formula & space group & case & method & remark & result & measured \\
\hline
BaAu$_2$PbO$_4$(010) & No. 12 & film thickness 9.5 Å & r²SCAN & - & conduction band minimum below the vacuum level 4.74 eV & - \\
ZrPtS4 & P3m1 & Bi substituting for Zr, 1 in 4 & PBE+D3(BJ) & - & a 3.644 Å; c 10.62 Å; avg. dopant–NN distance (6 neighbors) 2.702 Å; relative change in volume per atom -0.065 % & - \\
VNbO4 & P21/c & - & HSE06 & - & maximum atom-resolved spin moment 1.486 μ_B & - \\
Ag$_2$IBr & No. 123 & - & WC & doubtful: it includes the strain energy of another functional's geometry & mixing energy relative to AgBr and AgI in the Fm$\bar{3}$m structure 5.802 meV atom⁻¹ & - \\
spinel cadmium aluminum selenide & - & As$_\text{Se}$ center, 3.12% As-doped & LDA & - & total spin moment per cell 0.988 μ_B; maximum atom-resolved spin moment 0.258 μ_B & - \\
InAlN2 & P3m1 & (11-20) surface, 6.6 Å film & HSE06@PBE & - & ionisation energy 6.20 eV & - \\
L11 NiCu(11$\bar{2}$0) & - & film thickness 7.4 Å & PBEsol & - & ⟨d$_{NN}$⟩ 2.395 Å; slab thickness d between the centres of the outermost atoms 6.138 Å; minimum distance between any two atoms 2.337 Å & - \\
hcp Hf & P63/mmc & - & PBEsol & - & average volume per atom 21.5 Å3/atom & volume = 22.38 Å³/atom (diffraction) \\
Cu$_3$FeSb$_2$ & No. 99 & - & WC & - & density of states within about 0.4 eV of the Fermi energy 0.600 states/eV per atom; spin polarization P close to the Fermi level -45.96 %; maximum atom-resolved spin moment 2.787 μ_B & - \\
W$_2$MoSi$_6$(001) & No. 69 & film thickness 6.8 Å & LDA & - & work function Φ 4.75 eV & - \\
GaAl3N4 & R-3m & (11-20) surface, 5.8 Å film & PBE & - & surface energy σ 2.51 J/m2 & - \\
tellurium & - & thin film exposing the (0001) face, ~8 Å thick, outermost Te replaced by Se & PBE & - & density of states within about 0.2 eV of the Fermi energy 0.475 states/eV per atom & - \\
RuCS(100) & No. 31 & film thickness 5.7 Å & PBE & doubtful & density of states within about 0.2 eV of the Fermi energy 0.273 states/eV per atom & - \\
InGa$_5$As$_2$P$_4$ & No. 1 & - & PET-OMAD-S (machine-learned potential) & - & ΔE$_f$ -0.33 eV atom⁻¹ & - \\
orthorhombic palladium monosilicide & - & - & PBEsol & - & electronic DOS g(E$_F$) 0.229 states/eV per atom & - \\
GaAlPSb & No. 160 & - & PBEsol & - & ΔE$_f$ -0.11 eV atom⁻¹ & - \\
3R-gallium selenide & - & nanosheet, 1 layer thick & PBE+D3(BJ) & - & ionisation energy 5.85 eV & GaSe (phase not stated): ionisation energy = 5.4 eV \\
Fe2P-type barium chloride(10$\bar{1}$0) & - & film thickness 20.7 Å & PBE0@PBE & - & ionisation energy 8.22 eV & - \\
Hf$_2$ZrS$_6$ & No. 12 & nanosheet, 2L & PBE+D3(BJ) & - & cleaving energy 0.41 J/m2 & - \\
L-antimony(III) oxyfluoride & No. 62 & neutral v$_\text{F}$ center, 24-atom supercell & PBEsol+D3(BJ) & - & total spin moment per cell 0.999 μ_B; maximum atom-resolved spin moment 0.288 μ_B & - \\
NiAs-type SnCu(11$\bar{2}$0) & No. 194 & film thickness 4.1 Å & PBE & doubtful: it includes the strain energy of another functional's geometry & surface energy σ 0.74 J/m2 & - \\
Hf$_2$N$_2$O(001) & No. 15 & film thickness 9.6 Å & PBEsol & - & ionisation energy 2.65 eV & - \\
CoCu & P-3m1 & - & PBEsol & - & net magnetization 0.80 μB/atom & - \\
cubic perovskite yttrium orthoaluminate & No. 221 & - & r²SCAN & - & average volume per atom 10.0 Å3/atom & YAlO3 (P63/mmc): volume = 12.34 Å³/atom (diffraction) \\